First-principles data

Within DFT-HSE06, PbBaF$_{6}$ [R-3] is found to have an electron band mass of 0.77 mₑ.
ZnMnGe [P4/nmm] was studied in DFT-r2SCAN (remark: not the ground state), where its D(E) averaged from about 0.2 eV below to about 0.2 eV above E$_{F}$ equals 0.413 states/eV per atom, its spin polarization near E$_{F}$ equals -7.64 % and its maximum atom-resolved spin moment equals 3.381 Bohr magnetons.
Bi$_{2}$FeNb$_{6}$ [P-62m] ((11-20)-plane biaxial strain: -4.5%) was studied in DFT-r2SCAN, where its lattice parameter along the a axis equals 7.393 Å, its unit-cell parameter c equals 3.317 Å, its ρ$_{calc}$ equals 10.39 g/cm^3, its average nearest-neighbour interatomic distance equals 2.675 Å, its maximum distance from Nb to its first-shell neighbors equals 3.758 Å and its out-of-plane strain ε$_{⊥}$ for the (11-20) orientation equals 6.106 %.
Within DFT-PBEsol, Ga8NAs4Sb3 [R3m] is found to have a volume of 23.4 A^3/atom.
Experimentally, MoSe2 (P63/mmc) has a hole mass of 0.6 m_e (monolayer, 80 K, micro-ARPES). Within vdW-DF-cx, 3R-MoSe$_{2}$ (uniaxial strain ε = -1% along [0001]) is found to have a directionally averaged hole effective mass (harmonic mean) of 0.949 mₑ.
Within PET-OMat-S (machine-learned potential), LiVRuSi [F-43m] is found to have a volume of 12.5 A^3/atom.
Within DFT (LDA), Ta2Pd2AlIn [P-4m2] is found to have a volume of 18.2 A^3/atom.
Within r²SCAN+SOC, Ga$_{2}$Hf$_{3}$ [P4/mbm] ((001)-plane biaxial strain: +2%) is found to have a calculated band gap of 0.00 eV.
NiPtCo$_{2}$Ru$_{4}$ [Amm2] was studied in r²SCAN+rVV10, where its magnetic moment per atom equals 0.73 μB/atom.
Within DFT-PBEsol, Hf$_{2}$CaSrO$_{6}$ [P4/mmm] (constrained to the SrPbHf$_{2}$O$_{6}$ lattice) is found to have a calculated smallest valence-to-conduction band gap at the same k-point of 3.920 eV.
TiCo7 [Fm-3m] was studied in MEAM (force field), where its min. optical phonon freq. at Γ (imag. as negative) equals -55.40 1/cm.
BiCdAsO$_{5}$ [P-1] (ε$_{biax}$ = +3% in the (001) plane, all other strains zero) was studied in DFT-PBEsol, where its calculated smallest valence-to-conduction band gap at the same k-point equals 3.128 eV.
Within DFT-PBEsol, NaP$_{3}$O$_{4}$Br$_{2}$ [Amm2] is found to have a directionally averaged hole effective mass (harmonic mean) of 0.879 mₑ.
Within DFT-PBEsol, Al$_{2}$CoIr [P4/mmm] ((001)-plane biaxial strain: +2%) is found to have a magnetic moment per atom of 0.06 μB/atom.
Within DFT-PBEsol, Au$_{2}$Ta$_{2}$C [R-3m] is found to have a volume of 15.0 A^3/atom.
CoCrRhSe4 [Cm] was studied in DFT-r2SCAN, where its ⟨d⟩ from the Cr site to its 9 NNs equals 2.761 Å.
CdI2-type VTe$_{2}$ (magnetic moments reversed on every other (10-11) plane) was studied in HSE06+D3(BJ), where its calculated band gap equals 0.00 eV.
InN (ε$_{biax}$ = +2.25% in the (0001) plane, all other strains zero) was studied in DFT-PBEsol, where its mean in-plane normal stress in the tension-positive convention equals 6.507 GPa.
MnNb$_{8}$ [I4/mmm] was studied in AM05, where its D(E) averaged from about 0.2 eV below to about 0.2 eV above E$_{F}$ equals 1.201 states/eV per atom.
Within HSE12s, Al$_{2}$AgAu$_{6}$ [Fmmm] is found to have a calculated band gap of 0.00 eV.
When unstrained AlN (adamantine, P63mc) is measured, the band gap is 6.2 eV (300 K). Within DFT-r2SCAN, AlN (+1.5% shear deformation between [1-100] and [11-20]) is found to have a calculated band gap of 4.88 eV.
AgNi$_{2}$S$_{4}$ [P2/m] ((001)-plane biaxial strain: -1.6%) was studied in DFT-r2SCAN, where its calculated band gap equals 0.00 eV.
Within DFT-PBEsol, CoCr$_{8}$ [I4/mmm] is found to have a D(E) averaged from about 0.2 eV below to about 0.2 eV above E$_{F}$ of 0.991 states/eV per atom, a spin polarization near E$_{F}$ of 13.69 % and a maximum atom-resolved spin moment of 1.296 Bohr magnetons.
Zr3NiGe2Si2 [Pmm2] (at 20 GPa) was studied in DFT-r2SCAN, where its volume equals 15.2 A^3/atom.